Relaxed structures from a DFT study of interstitial C in MoTe2 (P63/mmc)

They can include metastable forms and reference structures, such as a clean host or a free molecule. Learned potentials proposed many of the starting structures, and made any amorphous part.

A periodic cell (CMo18Te36, charge -1, atomic moments summing to 0.9 μB), relaxed in r2SCAN+rVV10 with forces of up to 0.12 eV/Å left:
55
Lattice="10.6266 0 0 5.3133 9.2029 0 0 0 14.1809" pbc="T T T"
Te 1.771 1.016 1.721
Te 5.314 1.015 1.72
Te 8.858 1.017 1.725
Te 3.543 4.08 1.725
Te 7.089 4.084 1.727
Te 10.624 4.079 1.721
Te 12.395 7.148 1.729
Te 5.32 7.154 1.724
Te 8.857 7.15 1.716
Mo 3.542 2.029 3.52
Mo 7.078 2.03 3.52
Mo 10.624 2.033 3.522
Mo 5.31 5.105 3.52
Mo 8.854 5.105 3.518
Mo 12.389 5.095 3.52
Mo 7.086 8.169 3.52
Mo 10.617 8.172 3.52
Mo 14.169 8.166 3.52
Te 1.774 1.014 5.321
Te 5.315 1.014 5.319
Te 8.86 1.015 5.315
Te 3.543 4.079 5.314
Te 7.091 4.083 5.313
Te 10.623 4.081 5.319
Te 8.858 7.148 5.322
Te 12.396 7.148 5.313
Te 5.322 7.153 5.316
Te 7.066 2.02 8.834
Te 10.649 2.008 8.831
Te 3.538 2.053 8.832
Te 5.282 5.116 8.767
Te 8.851 5.136 8.837
Te 12.42 5.114 8.767
Te 14.168 8.129 8.766
Te 7.053 8.155 8.827
Te 10.641 8.161 8.827
Mo 8.857 0.894 10.614
Mo 1.796 1 10.615
Mo 5.302 1.005 10.615
C 8.865 3.057 10.617
Mo 3.546 4.124 10.617
Mo 6.988 4.137 10.617
Mo 10.726 4.136 10.616
Mo 5.26 7.115 10.615
Mo 12.436 7.128 10.614
Mo 8.86 7.184 10.615
Te 3.541 2.05 12.401
Te 7.066 2.02 12.397
Te 10.65 2.009 12.399
Te 8.849 5.137 12.395
Te 7.055 8.152 12.403
Te 10.643 8.158 12.402
Te 5.283 5.117 12.466
Te 12.42 5.115 12.465
Te 14.167 8.128 12.463

A periodic cell (CMo18Te36, charge -2), relaxed in DD-RSH-CAM:
55
Lattice="10.6266 0 0 5.3133 9.2029 0 0 0 14.1809" pbc="T T T"
Te 1.776 1.02 1.707
Te 5.31 1.025 1.72
Te 8.85 1.016 1.709
Te 3.548 4.089 1.698
Te 7.084 4.086 1.696
Te 10.627 4.1 1.726
Te 5.314 7.136 1.722
Te 8.861 7.158 1.688
Te 12.393 7.158 1.691
Mo 7.087 2.049 3.487
Mo 10.623 2.025 3.487
Mo 3.527 2.051 3.488
Mo 5.315 5.081 3.493
Mo 8.823 5.133 3.474
Mo 12.423 5.13 3.473
Mo 7.1 8.169 3.472
Mo 10.623 8.161 3.486
Mo 14.15 8.165 3.475
Te 10.628 4.137 5.196
Te 5.317 7.15 5.249
Te 1.78 1 5.256
Te 5.312 1.021 5.257
Te 8.844 1 5.252
Te 3.538 4.09 5.28
Te 7.094 4.084 5.283
Te 8.851 7.162 5.272
Te 12.4 7.159 5.273
Te 10.639 2.47 7.927
Te 5.311 5.122 8.88
Te 10.622 8.234 8.915
Te 14.247 8.248 8.909
Te 7.008 8.256 8.91
Te 3.426 1.992 8.961
Te 7.181 2.003 8.967
Te 8.897 5.209 8.958
Te 12.367 5.208 8.965
C 10.62 1.725 9.874
Mo 10.642 3.675 10.487
Mo 3.558 4.086 10.642
Mo 7.079 4.102 10.64
Mo 5.308 1.039 10.705
Mo 5.324 7.138 10.714
Mo 8.778 7.315 10.699
Mo 12.475 7.316 10.699
Mo 1.649 0.962 10.824
Mo 8.967 0.96 10.817
Te 8.979 5.082 12.277
Te 12.287 5.079 12.28
Te 5.317 5.066 12.444
Te 3.521 2.064 12.461
Te 7.088 2.07 12.451
Te 10.626 8.222 12.471
Te 7.057 8.13 12.571
Te 14.202 8.12 12.567
Te 10.62 2.025 12.673
